{"compound": "B2 NiAl", "space_group": "Pm-3m", "method": "EAM (force field)", "incompressibility [GPa]": 162, "lab value": "bulk modulus 158 GPa"}
{"compound": "KRhSe2", "space_group": "R-3m, no. 166", "system": "+1% uniaxial strain parallel to [0001]", "method": "hybrid DFT (HSE06)", "electron effective mass [mₑ]": 0.31}
{"compound": "ordered Pd4Ga3Sn0.5Ge0.5", "space_group": "R3, no. 146", "system": "under biaxial strain of -0.5% in the (0001) plane", "method": "DFT (PBEsol)", "near-Fermi-level density of states (DOS, window half-width ≈ 0.4 eV) [states/eV per atom]": 0.215, "ΔE vs. the undeformed cell [meV atom⁻¹]": 0.587, "mean biaxial stress (tension positive) [GPa]": -1.068}
{"compound": "Nb3Al2Mo4", "space_group": "P-3m1, no. 164", "method": "DFT (r2SCAN)", "density ρ [g/cm3]": 8.078, "average nearest-neighbor distance [Å]": 2.645, "cell length a [Å]": 4.534, "lattice constant c [Å]": 8.274, "average nearest-neighbor distance at the 14-coordinate Al site [Å]": 2.955}
{"compound": "Ag3AlF8", "space_group": "C222", "system": "-2% uniaxial strain along [100]", "method": "DFT (PBEsol)", "cell volume per atom [Å³/atom]": 15.3}
{"compound": "Ca3SiO", "space_group": "Imma", "system": "+1% uniaxial strain along [100]", "method": "MACE-MPA-0+D3(BJ) (machine-learned potential)", "ΔE vs. the undeformed cell [meV atom⁻¹]": 0.715, "uniaxial stress (+ tensile, − compressive) [GPa]": 1.091}
{"compound": "MnCoSn", "space_group": "I4mm, no. 107", "method": "DFT (PBEsol)", "density ρ [g/cm3]": 8.926, "average nearest-neighbor distance [Å]": 2.604, "cell length a [Å]": 3.179, "lattice constant c [Å]": 8.565, "average nearest-neighbor distance at the 14-coordinate Sn site [Å]": 2.856, "lab value": "MnCoSn (Ni2In type, P63/mmc): density 9.17 g/cm³ (295 K, X-ray density, X-ray powder diffraction)"}
{"compound": "Au4Cu3In", "space_group": "I4/mmm, no. 139", "system": "+1.6% uniaxial strain parallel to [100]", "method": "DFT (r2SCAN)", "cell volume per atom [Å³/atom]": 15.8}
{"compound": "Ca2CoNi3P4", "space_group": "P-4m2, no. 115", "method": "hybrid DFT (HSE06)", "remark": "doubtful", "formation energy per atom [eV per atom]": -0.82}
{"compound": "Hg2Zn4SeTe5", "space_group": "P3m1, no. 156", "method": "hybrid DFT (HSE06)", "formation energy per atom [eV per atom]": -0.50}
{"compound": "Zr4NiPdGe2Si2", "space_group": "Cm, no. 8", "method": "PET-OMat-S (machine-learned potential)", "frequency of the lowest Γ-point optical mode (negative values denote imaginary frequencies) [1/cm]": 99.22}
{"compound": "Y6NiGe2", "space_group": "P-62m, no. 189", "system": "under biaxial strain of +1% in the (10-10) plane", "method": "DFT (LDA)", "near-Fermi-level density of states (DOS, window half-width ≈ 0.2 eV) [states/eV per atom]": 1.405}